Calculated properties

compound	space group	case	method	remark	result	observed
Ga7AlPAs7	#8	-	PBE+D4	-	formation enthalpy -0.33 eV atom⁻¹	-
ZrTiTa4Si12	P2	-	r2SCAN	-	formation enthalpy -0.48 eV atom⁻¹	-
NiCo2Ag	#99	-	PET-OMat-S (machine-learned potential)	-	softest optical mode frequency at q = 0 (negative if unstable) 100.0 cm-1	-
AlBNP	#156	(0001)-plane biaxial strain: +2%	HSE06@PBE	-	calculated band gap Eg 2.01 eV	-
SnCdMg2O4	#6	P = 4 GPa	PBEsol+D3	doubtful: the cells may differ in a second way, such as a distortion that only some of them made, so their differences needn't come from the stated change	cell volume per atom 12.0 Å^3/atom	-
In3AlGaAs5	Cm	-1% uniaxial strain along [010]	PBEsol	-	maximum first-shell bond length around aluminum 2.475 angstrom; mean ε_trans 0.267 %	-
rhombohedral Al4C3	R-3m	+1.6% biaxial strain in the (0001) plane, other dimensions held	PBE	-	average nearest-neighbour interatomic distance 1.990 angstrom; shortest bond length from C to its first coordination sphere 1.933 angstrom; maximum first-shell bond length around carbon 2.208 angstrom	-
Zn2MnLa	#123	-	PET-OMat-S (machine-learned potential)	-	formation enthalpy -0.05 eV atom⁻¹	-
B1 ScSb	-	in the unit cell of ScBi	PBEsol	without LO-TO splitting	highest optical phonon frequency at Γ 191 cm-1	-
AlGaO3	#148	(0001)-plane biaxial strain: -1.5%	PBE	-	out-of-plane strain normal to (0001) 0.895 %	-
In2Sc2YN5	#71	(100)-plane biaxial strain: +1%	PBE	-	calculated band gap Eg 1.16 eV	-
hcp Pd	-	-	GFN1-xTB (tight binding)	-	cell volume per atom 15.9 Å^3/atom	Pd (Fm-3m): volume 14.71 Å³/atom (diffraction)
AlBN2	P3m1	-3.6% biaxial strain in the (0001) plane	PBE	-	elastic strain energy 39.84 meV per atom; mean biaxial stress (tension positive) -22.60 GPa	-
Ti3HfN4	#166	uniaxial [0001] strain of +2%	SCAN	-	density of electronic states g(E) within roughly 0.2 eV on either side of the Fermi level 0.372 states/eV per atom	-
SnAuNi2	#63	uniaxial [100] strain of -1.2%	PBEsol	-	a-axis length 5.993 angstrom; lattice constant b 8.835 angstrom; c lattice constant 4.301 angstrom; D_calc 12.63 g/cm³; average nearest-neighbour interatomic distance 2.591 angstrom; shortest bond length from Sn to its first coordination sphere 2.586 angstrom	-
CdZnCl4	C2/m	-1.2% biaxial strain in the (100) plane	HSE06@PBE	-	calculated band gap Eg 5.03 eV	-
TiN	Fm-3m	on the lattice of TiC	PBE	-	density of electronic states g(E) within roughly 0.2 eV on either side of the Fermi level 0.465 states/eV per atom; avg. Fermi velocity vF 6.544 10⁵ m/s; G_VRH 156.7 GPa; Hill Young's modulus EH 377.7 GPa; elastic constant C11 431.9 GPa; elastic constant C12 104.6 GPa	unstrained TiN (Fm-3m): shear modulus 173 GPa (Brillouin scattering), Young's modulus 440 GPa; unstrained TiN (cubic, Fm-3m): C11 631 GPa, C12 165 GPa
GeS	-	sheet, in the unit cell of GeSe	PBE	-	valence band maximum below the vacuum level 5.24 eV	-
HfSnSiO6	#3	uniaxial [010] strain of +1.5%	PBEsol	doubtful	harmonic mean of the directional hole effective masses 3.247 m_0	-
SiGe	#51	uniaxial [001] strain of +2.4%	PBEsol	-	elastic strain energy 4.131 meV per atom; uniaxial stress (+ tensile, − compressive) 2.615 GPa	-
Cr3Co2Sr5O14	#1	-	PBE+U	-	formation enthalpy -2.43 eV atom⁻¹	-
Ge3Si3N8	#9	+2.4% (001) biaxial strain, out-of-plane dimension fixed	HSE06@PBE	-	calculated band gap Eg 4.06 eV	-
NbVLi2O6	#83	-	SevenNet-l3i5 (machine-learned potential)	-	bulk modulus B0 142 GPa	-
V2Zr3K4O12	#164	-	PBE+U	-	a-axis length 5.717 angstrom; c lattice constant 10.47 angstrom	-